First-principles data

[HSE03] Zr2SSe3, sheet: calculated minimum direct band gap = 1.553 eV
[GGA-PBE] Al2GaInN4 (P-42m, No. 111), -2% strain applied along the [100] axis: lattice parameter c = 4.628 Å, calculated density = 5.064 g/cm^3, nearest-neighbor distance averaged over all atoms = 1.956 Å, smallest first-neighbour distance of gallium = 1.990 Å, d_max from Ga to its first coordination shell = 1.990 Å, average strain perpendicular to the loading direction = 0.729 %
[DFT-LDA] Au2Mn (I4/mmm, No. 139), cell parameters taken from BeAu2: net magnetization = 1.18 μB/atom; vs experiment: unstrained Au2Mn (tetragonal, I4/mmm): saturation moment per atom = 1.13 μB (in a saturating field, field-induced ferromagnetic state, fields up to 300 kOe, pulsed-field magnetization)
[r2SCAN meta-GGA] Bi3S3SbTe3 (R3m, No. 160), +2% strain applied along the [1-100] axis: reciprocal of the direction-averaged inverse hole effective mass = 0.291 mₑ
[GGA-PBEsol] SbSe3 (P4/mmm, No. 123), +5.4% [001]/[100] shear strain: near-Fermi-level density of states (DOS, window half-width ≈ 0.2 eV) = 0.559 states/eV per atom, strain energy Es = 2.173 meV atom⁻¹, shearing stress (τ) = 0.530 GPa
[MACE-MPA-0 (machine-learned potential)] CLi2Se3 (P63/mcm, No. 193) (remark: doubtful: it relaxed to a cell whose proportions differ from the given one's by over 8%): elastic stiffness coefficient c44 = 13.54 GPa, Hill-averaged Poisson ratio = 0.293, speed of sound (longitudinal, polycrystalline) = 3.679 km s⁻¹, shear sound speed (polycrystalline) = 1.990 km s⁻¹, Debye temperature from elastic constants = 247.2 K
[revPBE] YVN2Br2 (R3m), at 1.5 GPa: calculated band-gap energy = 0.90 eV
[GGA-PBE] O8Ti3V (P-4m2, No. 115), +1.6% strain applied along the [001] axis: cell parameter a = 3.770 Å, lattice parameter c = 9.785 Å, calculated density = 3.851 g/cm^3, nearest-neighbor distance averaged over all atoms = 1.935 Å, smallest first-neighbour distance of titanium = 1.938 Å, d_max from Ti to its first coordination shell = 2.038 Å
[GGA-PBEsol] HfSiO4 (hafnium(IV) silicate) (Fmmm, No. 69), under uniaxial strain of -2.4% in the [010] direction, other dimensions fixed: electron effective mass m* = 0.76 mₑ
[SevenNet-0+D3(BJ) (machine-learned potential)] Sc5AlN6 (C2/m): ΔEf = -1.97 eV atom⁻¹
[PET-OMAD-S (machine-learned potential)] ordered Ta0.5Nb0.5P (Pc, No. 7): atomic volume = 15.5 Å^3/atom
[r2SCAN meta-GGA] InS2Tl-III (P63/mmc, No. 194): atomic volume = 24.2 Å^3/atom; vs experiment: volume = 23.63 Å³/atom (diffraction)
[DFT-LDA] β-silicon(IV) bromide, -0.75% strain applied along the [001] axis: electron effective mass m* = 0.65 mₑ
[PBE+U] Rb2BaV4O12 (P4/mmm): atomic volume = 20.3 Å^3/atom
[PBE+U] Cr2NaO8Rh3 (R3m, No. 160): ΔEf = -1.58 eV atom⁻¹
[GGA-PBE] In4NdNi (Cmcm, No. 63): ΔEf = -0.37 eV atom⁻¹
[GGA-PBEsol] LuSn6W6 (P6/mmm, No. 191): calculated density = 13.26 g/cm^3, nearest-neighbor distance averaged over all atoms = 2.847 Å, cell parameter a = 5.548 Å, lattice parameter c = 9.348 Å, average nearest-neighbor distance at the 10-coordinate W site = 2.826 Å
[GGA-PBE] ZrVH4 (R-3m): atomic volume = 7.8 Å^3/atom
[r2SCAN+rVV10] AgSbO2 (P4mm): calculated minimum direct band gap = 1.307 eV
[MACE-MPA-0 (machine-learned potential)] NbO6SnSr2 (P4/mmm, No. 123): VRH shear modulus G = 72.06 GPa, Hill Young's modulus EH = 182.9 GPa, elastic stiffness coefficient c11 = 227.8 GPa, elastic stiffness coefficient c12 = 106.4 GPa, elastic stiffness coefficient c13 = 65.17 GPa, elastic stiffness coefficient c33 = 259.8 GPa
[MACE-MPA-0 (machine-learned potential)] HfNbP2 (P-6m2, No. 187), +0.75% strain applied along the [1-100] axis: strain energy Es = 0.281 meV atom⁻¹, σ_uniaxial (tensile > 0) = 0.715 GPa
[PET-MAD-S 1.6 (machine-learned potential)] N5Sc3Y2 (C2/m, No. 12), (001) biaxial strain, ε = +0.75%: strain energy Es = 1.730 meV atom⁻¹, average in-plane stress (tensile positive) = 2.857 GPa
[Stillinger-Weber (force field)] CdHg5Te6 (Pm, No. 6): atomic volume = 33.7 Å^3/atom
[PET-OMat-S (machine-learned potential)] Li2NiAlO4 (C2/m), -1.5% biaxial strain in the (001) plane: atomic volume = 8.3 Å^3/atom